[HSE06 hybrid DFT] PtIn7As8S32 (space group #5): calculated electronic band gap = 1.28 eV
[HSE06+D3] InGeSe3 (space group P-31m): calculated electronic band gap = 1.37 eV
[GW (G0W0 from r2SCAN)] Sr2PdO3 (space group #71), start: r²SCAN: calculated electronic band gap = 2.17 eV
[r2SCAN meta-GGA] Ba2La2Se5 (space group Pnma): calculated electronic band gap = 1.79 eV
[r2SCAN meta-GGA] Ru4Rh3 (space group P63/m): calculated electronic band gap = 0.00 eV
[G0W0 with spin-orbit coupling] K2PbO2 (space group P-1): calculated electronic band gap = 3.51 eV
[HSE06 hybrid DFT] BaThV2O8 (space group I-4m2): calculated electronic band gap = 4.45 eV
[HSE06 hybrid DFT] La4AuTe3 (space group #65): calculated electronic band gap = 0.00 eV
[DD-RSH-CAM with spin-orbit coupling] Ag2CdSiTeS3 (space group Cm): calculated electronic band gap = 1.83 eV
[HSE06 hybrid DFT] CuGePS (space group R3m): calculated electronic band gap = 0.64 eV
[r2SCAN+rVV10] CdGaSbTe (space group #31): calculated electronic band gap = 0.70 eV
[r2SCAN meta-GGA] MgSeO4 (space group Cmcm): calculated electronic band gap = 3.97 eV
[G0W0 with spin-orbit coupling] RbZnScTe3 (space group #63): calculated electronic band gap = 2.06 eV
[GW (G0W0 from r2SCAN)] Bi2Si2O7 (space group #12), start: r²SCAN: calculated electronic band gap = 4.26 eV
[HSE06 hybrid DFT] CuAl3As2Se2 (space group P-4m2): calculated electronic band gap = 2.05 eV
[HSE06 hybrid DFT] PmAg3Te3 (space group #148) (remark: 4f levels left out): calculated electronic band gap = 1.68 eV
[G0W0 with spin-orbit coupling] RaCa7Nb8O24(O2)4 (space group #1): calculated electronic band gap = 5.12 eV
[DD-RSH-CAM with spin-orbit coupling] Hf3SnO8 (space group #3): calculated electronic band gap = 6.81 eV
[HSE06 hybrid DFT] Ba(SCN)2 (barium thiocyanate) (space group #15): calculated electronic band gap = 5.10 eV
[HSE06 hybrid DFT] Sr2Ta2O7 (strontium pyrotantalate) (space group #227): calculated electronic band gap = 3.08 eV [measured: Sr2Ta2O7 (Cmcm): band gap 4.6 eV]
[HSEsol] Li17RhTa18O36 (space group #164): calculated electronic band gap = 2.52 eV
[HSE06 hybrid DFT] NiAsO3 (space group #1): calculated electronic band gap = 4.18 eV
[r2SCAN+rVV10] YNi2Ga (space group P63/mmc): calculated electronic band gap = 0.00 eV
[r2SCAN+rVV10] AgBiP2Se6 (space group #148): calculated electronic band gap = 1.64 eV [measured: band gap 1.4 eV (powder, 295 K, diffuse reflectance)]
[HSE06 hybrid DFT] Zn2BeTe3 (space group #9): calculated electronic band gap = 2.82 eV
[G0W0 with spin-orbit coupling] NbON (niobium oxynitride) (space group #109): calculated electronic band gap = 1.99 eV [measured: NbON (P21/c): band gap 2.1 eV (film)]
[r2SCANh] K2CdO2 (space group #60): calculated electronic band gap = 2.57 eV
[HSE06 hybrid DFT] MgTeO4 (space group P2/c): calculated electronic band gap = 3.62 eV
[r2SCAN+rVV10] CrVSe3 (space group R-3): calculated electronic band gap = 0.00 eV
[HSE06 hybrid DFT] GaOF (space group #92): calculated electronic band gap = 5.12 eV
[HSE06 hybrid DFT] Nd2PdO4 (space group #64) (remark: 4f levels left out): calculated electronic band gap = 1.53 eV
[r2SCAN meta-GGA] PdSbAs (space group #198): calculated electronic band gap = 0.00 eV